First-principles data

formula  symmetry  case  functional  remark  result  experiment
Ba2CaWO6  I4/m  -  LDA  -  electron band mass 0.79 mₑ  -
AuBiO₂  No. 99  -  GGA-PBE  -  V/N 16.5 Å3/atom  -
Y₂O₃  No. 132  -  rSCAN  -  calculated energy gap 0.87 eV  Y2O3 (Ia-3): band gap 5.6 eV (approximate)
La3Ti2N3O4  Immm  on the lattice of La3Sn2N3O4  HSE03  -  calculated energy gap 1.48 eV  -
MoSeTe  -  two-dimensional structure  HSE06  doubtful  IP 5.14 eV  -
SiWO₅  No. 107  at 1.5 GPa  GGA-PBE  -  cell parameter a 4.944 Å; lattice parameter c 8.553 Å; mass per unit volume 4.637 g/cm^3; mean NN distance 1.722 Å; shortest center-to-vertex distance in the Si coordination polyhedron 1.692 Å; longest Si bond length in the first coordination shell 1.716 Å  -
orthorhombic LaTiO3  Pnma  +1.5% biaxial strain in the (001) plane  LAK  -  calculated energy gap 0.00 eV  unstrained LaTiO3 (Pnma): band gap 0.1 eV (300 K, optical conductivity)
ordered Hf₀.₇₅Ti₀.₂₅B  No. 65  -  GGA-PBEsol  -  V/N 13.2 Å3/atom  -
Pb2HfRuO6  I4mm  -  AM05  -  calculated energy gap 0.00 eV  -
SnSi₆Ge₇  No. 5  -0.5% biaxial strain in the (100) plane  GFN1-xTB (tight binding)  -  V/N 23.5 Å3/atom  -
Pb₂FeNbO₆  No. 123  -  GGA-PBEsol  -  near-Fermi-level density of states (DOS, window half-width ≈ 0.2 eV) 0.325 states/eV per atom; DOS spin polarization near EF -48.30 %; highest spin magnetic moment among all atomic sites 2.939 μ_B  PbFe0.5Nb0.5O3 (alloy, rhombohedral perovskite, R3): ordered moment 0.8 μB (polycrystal, for Fe, 77 K, neutron diffraction)
lautite (CuAsS)  Pnma  -  r²SCAN  -  near-Fermi-level density of states (DOS, window half-width ≈ 0.4 eV) 0.071 states/eV per atom  -